How well do first-principles methods describe CeNi5 (P6/mmm)?

Volume
- experiment: 13.62 Å³/atom (diffraction)
- calculated, GGA-PBE: 13.79 Å³/atom
- calculated, r2SCAN meta-GGA: 13.39 Å³/atom

Band gap
- experiment: 0 eV (a metal, no gap)
- calculated, r2SCAN meta-GGA: 0.00 eV
- calculated, GGA-PBE: 0.00 eV

Density
- experiment: 8.75 g/cm³ (CaCu5 type, X-ray density from lattice constants)
- calculated, GGA-PBE: 8.7 g/cm³
- calculated, r2SCAN meta-GGA: 8.96 g/cm³

Formation energy
- experiment: -168.6 kJ/mol, or -0.2912 eV/atom (formation enthalpy, powder, high-temperature direct synthesis calorimetry)
- experiment: -199 kJ/mol, or -0.344 eV/atom (formation enthalpy, CaCu5 type)
- experiment: -168 kJ/mol, or -0.291 eV per atom (formation enthalpy, by direct synthesis calorimetry)
- calculated, GGA-PBE: -0.343 eV/atom
- calculated, r2SCAN meta-GGA: -0.299 eV/atom

Debye temperature
- experiment: 347 K (calorimetric)
- calculated, r2SCAN meta-GGA: 396 K